Computed values

Q: What does HSE06 give for polar orthorhombic (Pca21) ZrO$_2$ with Sb on 12.5% of the cation sites and compensating vacancies on 3.12% of the O sites (stress-free, one quasi-random Zr28Sb4O62 cell) (remark: not checked against measurements)?
A: The lattice parameter a is 5.350 Å, the b lattice parameter is 5.092 Å and the lattice constant c is 5.122 Å.

Q: What does PBEsol give for layered hexagonal (held flat) GaN with Gd on 16.7% of the cation sites (clamped to the wurtzite phase's (0001) plane at -2% biaxial strain, one quasi-random Ga40Gd8N48 cell) (remark: not checked against measurements)?
A: The lattice parameter a is 3.227 Å and the lattice constant c is 5.785 Å.

Task: estimate the RPBE result for alpha′-Ag3In (Pm-3m).
Answer: lattice parameter a 4.299 Å
Experiment gives it a = 4.144 Å (diffraction).

Task: estimate the PBEsol result for Sc-alloyed layered hexagonal AlN (buckling fixed at zero) with an overall Sc cation fraction of 25% and doped and undoped layers alternating along the c axis (stress-free, Al36Sc12N48 cell).
Answer: lattice parameter a 3.406 Å and lattice constant c 4.244 Å

Q: What does LDA give for rock salt GaN with Mg on 16.7% of the cation sites and Ti on 16.7% of the cation sites (stress-free, one quasi-random Ga32Mg8Ti8N48 cell) (remark: not checked against measurements)?
A: The lattice parameter a is 4.203 Å.

Q: What does PBEsol give for wurtzite-structure AlN containing 16.7 at.% calcium and 16.7 at.% silicon relative to total cations ((0001) film at +3% biaxial strain, one quasi-random Al32Ca8Si8N48 cell) (remark: not checked against measurements)?
A: The lattice parameter a is 3.283 Å and the lattice constant c is 4.964 Å.

Task: estimate the LDA result for anatase-structured TiO$_2$ ((001) film clamped to the lattice of SrVO3, space group I41/amd, the ideal anatase cell's axes a ≤ b) (remark: not checked against measurements).
Answer: lattice parameter a 3.776 Å, b-axis lattice constant 3.776 Å, lattice parameter c 9.332 Å and formula-unit volume 33.27 Å³

Q: What does r2SCAN+rVV10 give for CaTiO$_3$ (perovskite, 8 f.u. cell, 5 Zr in place of Ti) (one quasi-random cell, stress-free, space group P1, pseudocubic axes a ≤ b ≤ c) (remark: not checked against measurements)?
A: The lattice parameter a is 3.929 Å, the b-axis lattice constant is 3.933 Å, the lattice parameter c is 3.945 Å, the formula-unit volume is 60.93 Å³, the mean interoctahedral B–X–B bond angle is 147.7 degrees and the maximum deviation from 90° of the angles between lattice vectors is 1.8 degrees.

Q: What does r2SCAN give for CaNiGe2 (Cmcm) (axes c < a < b)?
A: The lattice parameter a is 4.213 Å, the b lattice parameter is 17.067 Å and the lattice parameter c is 4.053 Å.
When CaNiGe2 (Cmcm) is measured, a = 4.221, b = 17.375, c = 4.051 Å (single crystal, single-crystal X-ray diffraction, on the paper's own axes).

Task: estimate the r2SCAN result for the hafnium copper antimonide Hf$_2$CuSb$_3$ (P$\bar{4}$m2, tetragonal).
Answer: lattice parameter a 3.901 Å and lattice parameter c 8.551 Å
In experiments on Hf2CuSb3 (P-4m2), a = 3.922, c = 8.595 Å (diffraction).

Task: estimate the r2SCAN result for polar orthorhombic (Pca21) HfO2 with Sc on 12.5% of the cation sites and compensating vacancies on 3.12% of the O sites ((111) film at 0% biaxial strain, one quasi-random Hf28Sc4O62 cell) (remark: not checked against measurements).
Answer: lattice parameter a 5.213 Å, b lattice parameter 5.046 Å and lattice constant c 5.081 Å

Q: What does RPBE give for epsilon-NiIn (P6/mmm, hexagonal)?
A: The lattice parameter a is 5.3384 Å and the lattice parameter c is 4.4319 Å.
In experiments on it, a = 5.2, c = 4.34 Å (ε, B35, phase stable below 840 C).

Q: What does r2SCAN+rVV10 give for wurtzite-structure AlN containing 25 at.% zinc and 8.33 at.% tungsten relative to total cations (stress-free, one quasi-random Al32Zn12W4N48 cell) (remark: not checked against measurements)?
A: The lattice parameter a is 3.172 Å and the lattice constant c is 5.077 Å.

Q: What does PBEsol give for polar orthorhombic (Pca21) Hf$_{0.5}$Zr$_{0.5}$O$_2$ with Sc on 6.25% of the cation sites and compensating vacancies on 1.56% of the O sites ((001) film at +1% biaxial strain, one quasi-random Hf15Zr15Sc2O63 cell) (remark: not checked against measurements)?
A: The lattice parameter a is 5.285 Å, the b lattice parameter is 5.084 Å and the lattice constant c is 5.035 Å.

Q: What does PBEsol give for rock salt Ga0.75Sc0.25N with Al on 25% of the cation sites (stress-free, one quasi-random Ga24Sc12Al12N48 cell)?
A: The lattice parameter a is 4.253 Å.

Task: estimate the r2SCAN result for h-BN-like bulk Al$_{0.75}$Sc$_{0.25}$N (layers kept flat) with 12.5% of the cations replaced by Mg and 4.17% of the N atoms removed for charge compensation (stress-free, one quasi-random Al30Sc12Mg6N46 cell) (remark: not checked against measurements).
Answer: lattice parameter a 3.438 Å and lattice constant c 4.280 Å

Task: estimate the r2SCAN result for polar orthorhombic (Pca21) ZrO2 with In on 6.25% of the cation sites and compensating vacancies on 1.56% of the O sites ((001) film at +2% biaxial strain, one quasi-random Zr30In2O63 cell) (remark: not checked against measurements).
Answer: lattice parameter a 5.391 Å, b lattice parameter 5.182 Å and lattice constant c 5.057 Å

Q: What does r2SCAN give for C15 CaPd2 (Fd-3m)?
A: The lattice parameter a is 7.669 Å.
Experimentally, CaPd2 (Fd-3m) has a = 7.665 Å (C15 Cu2Mg type).

Task: estimate the PBEsol result for tantalum trialuminide (I4/mmm, tetragonal) (D022 structure).
Answer: lattice parameter a 3.830 Å and lattice parameter c 8.503 Å

Task: estimate the r2SCAN result for h-ZnO (layers fixed flat) with 50% Mg on the cation sublattice in fully substituted c-axis columns (stress-free, Zn24Mg24O48 cell) (remark: not checked against measurements).
Answer: lattice parameter a 3.467 Å and lattice constant c 4.281 Å

Q: What does PBEsol give for wurtzite-structure AlN containing 8.33 at.% lithium and 8.33 at.% vanadium relative to total cations (stress-free, one quasi-random Al40Li4V4N48 cell) (remark: not checked against measurements; only r2SCAN+rVV10 found the lowest electronic state)?
A: The lattice parameter a is 3.144 Å and the lattice constant c is 4.939 Å.

Q: What does r2SCAN+rVV10 give for dysprosium-doped wurtzite GaN (33.3% of cation sites) (stress-free, one quasi-random Ga32Dy16N48 cell) (remark: not checked against measurements)?
A: The lattice parameter a is 3.394 Å and the lattice constant c is 5.316 Å.

Task: estimate the LDA result for wurtzite-structure AlN containing 8.33 at.% magnesium and 8.33 at.% titanium relative to total cations ((0001) film at -2% biaxial strain, one quasi-random Al40Mg4Ti4N48 cell) (remark: not checked against measurements).
Answer: lattice parameter a 3.068 Å and lattice constant c 5.017 Å

Q: What does PBEsol give for wurtzite-structure GaN containing 25 at.% magnesium and 8.33 at.% molybdenum relative to total cations (stress-free, one quasi-random Ga32Mg12Mo4N48 cell) (remark: not checked against measurements)?
A: The lattice parameter a is 3.255 Å and the lattice constant c is 5.221 Å.